PtCoO2 (R-3m), Te substituting for Co, 1 in 7 | DFT-r2SCAN | density of states N(E) averaged over approximately EF ± 0.4 eV: 0.417 states/eV per atom
hexagonal Ni3CaSi2 (P6/mmm), Zr replacing Ca, on 1 of 6 sublattice sites | HISS | density of states N(E) averaged over approximately EF ± 0.4 eV: 0.408 states/eV per atom
tetragonal NpB6 (P4/mmm) | BEEF-vdW | maximum local spin moment: 3.936 μB
hexagonal BiSnAu2 (P-6m2), (11-20) face, slab thickness = 4.5 Å | r2SCAN+SOC | density of states N(E) averaged over approximately EF ± 0.2 eV: 0.355 states/eV per atom
tetragonal FeInCu2Se4 (I-42m), (100) face, slab thickness = 5.6 Å | DFT-r2SCAN | surface energy per unit area: 0.8 J/m^2
cubic RhV7 (Im-3m), Ir replacing Rh, on 1 of 4 sublattice sites | DFT-r2SCAN | density of states N(E) averaged over approximately EF ± 0.4 eV: 1.186 states/eV per atom
monoclinic HgPb2S3 (C2/m), (100) face, slab thickness = 18.0 Å | SCAN+rVV10 | electron affinity: 4.0 eV
tetragonal Ir4Mn (I4/m) | DFT-PBEsol (remark: not the ground state) | total magnetic moment per atom: 0.4 Bohr magnetons per atom
tetragonal SnAu2 (I4/mmm), (100) face, slab thickness = 13.0 Å | DFT-r2SCAN | mean NN distance: 2.783 Å | film thickness measured between the outermost atomic centers: 11.07 Å | min. internuclear distance: 2.771 Å
monoclinic Cr2Tl4F2I3Cl3 (C2) | SevenNet-l3i5 (machine-learned potential) | Voigt–Reuss–Hill shear modulus: 5.56 GPa | Hill-averaged Young's modulus: 14.69 GPa | highest Gamma-point phonon wavenumber of the calculated cell: 435.0 cm⁻¹ | Tl2CrFCl3–Tl2CrFI3 mixing energy (Immm endmembers as reference): 0.371 meV per atom | Poisson's ratio (Voigt–Reuss–Hill average): 0.320 | longitudinal sound velocity vl (polycrystalline): 1.926 km/s
cubic Ag3PSe4 (P-43n), Mo replacing P, on 1 of 4 sublattice sites | PBEsol+SOC (remark: doubtful) | net spin magnetic moment per cell: 0.404 μB | maximum local spin moment: 0.269 μB | maximum magnitude of the site-projected orbital moment: 0.005 μB
rhombohedral ZrLa2CaO6 (R-3), (10-10) face, slab thickness = 6.9 Å | DFT-HSE06 | electron affinity: 1.6 eV
TaNb2Co9 (R-3m) | DFT-PBEsol (remark: without LO-TO splitting) | top zone-centre optical mode: 297 cm⁻¹
tetragonal ordered CdS0.2Se0.8 (I-4m2), Ag replacing Cd (site 2 of 3), on 1 of 15 sublattice sites | DFT-HSE06 | calculated largest energy gap near the Fermi level: 1.357 eV | calculated E_gap (HOMO-LUMO): 0.000 eV
rhombohedral ZnLaSbO (R-3m) | DFT-r2SCAN | unit cell dimension a: 4.271 Å | c: 33.59 Å
LaRh2Zn5 (Immm), In substituting for Zn (9-fold site), 1 in 20 | r2SCAN+SOC (remark: doubtful: it includes the strain energy of another functional's geometry) | substitutional energy: -0.1 eV
tetragonal BiSn4Te5 (I4/m) | PET-MAD-S 1.6 (machine-learned potential) | atomic volume: 33 Å³/atom
rhombohedral NiO (R-3m), Rh replacing Ni, on 1 of 14 sublattice sites | DFT-r2SCAN | calculated largest energy gap near the Fermi level: 1.123 eV | calculated E_gap (HOMO-LUMO): 0.000 eV [experimental value: undoped NiO (R-3m): band gap = 4.0 eV (powder, O K-edge x-ray emission and absorption)]
Ni4AuZn3 (Pmma), neutral Ni-on-Zn antisite (site 3 of 3), 32-atom cell | r2SCAN+rVV10 | density of states N(E) averaged over approximately EF ± 0.4 eV: 0.723 states/eV per atom
monoclinic MnKCl3 (P2_1/m), neutral F in an interstitial position, 30-atom supercell | DFT-HSE06 (remark: not the ground state) | calculated largest energy gap near the Fermi level: 2.426 eV | calculated E_gap (HOMO-LUMO): 1.020 eV | net spin magnetic moment per cell: 29 μB | maximum local spin moment: 4.509 μB
IrCo2Al (P4/mmm), (110) surface, 9.2 Å film | DFT (LDA) (remark: doubtful) | WF: 4.9 eV
Ti2TaCo3 (P4/mmm), (101) surface, 5.5 Å film | r2SCAN+rVV10 | WF: 3.9 eV
hcp Ca, (0001) face, slab thickness = 16.0 Å | optB86b-vdW (remark: doubtful: it includes the strain energy of another functional's geometry) | surface energy per unit area: 0.5 J/m^2
MgCdTe2 (R3m), (11-20) surface, 6.9 Å film | r2SCAN+rVV10+SOC (remark: doubtful: it includes the strain energy of another functional's geometry) | surface energy per unit area: 0.4 J/m^2
tetragonal Zn5NiPd (P4/mmm) | DFT-PBEsol | density of states N(E) averaged over approximately EF ± 0.4 eV: 0.361 states/eV per atom
ZnMoO4 (P2/c), In substituting for Zn, 1 in 4 | PBEsol+DMFT | maximum long-time d-shell magnetic moment in the paramagnetic phase: 0.473 μB | largest instantaneous d-shell magnetic moment: 1.596 μB
monoclinic CoY3Te (P2_1/m), (010) face, slab thickness = 7.8 Å | DFT-r2SCAN | WF: 2.7 eV
TiAuAl (P-6m2), (11-20) surface, 10.9 Å film | DFT-r2SCAN | density of states N(E) averaged over approximately EF ± 0.2 eV: 0.961 states/eV per atom
Sr4PSe2 (P21/m), Sb substituting for P, 1 in 4 | DFT-r2SCAN | substitutional energy: -0.2 eV
tetragonal Co4NbTi5 (P4/mmm) | BEEF-vdW | density of states N(E) averaged over approximately EF ± 0.2 eV: 0.984 states/eV per atom | electron spin polarization in an energy window around EF: 24.81 % | maximum local spin moment: 0.992 μB
tetragonal Ni9Fe2Cr (P4/mmm), neutral Cr monovacancy, 48-atom supercell | DFT-PBEsol | density of states N(E) averaged over approximately EF ± 0.4 eV: 0.997 states/eV per atom | electron spin polarization in an energy window around EF: -18.09 % | net spin magnetic moment per cell: 45.02 μB | maximum local spin moment: 2.934 μB
rhombohedral AlRu4TaTi2 (R3m), neutral Ta monovacancy, 32-atom supercell | vdW-DF-cx | density of states N(E) averaged over approximately EF ± 0.4 eV: 0.515 states/eV per atom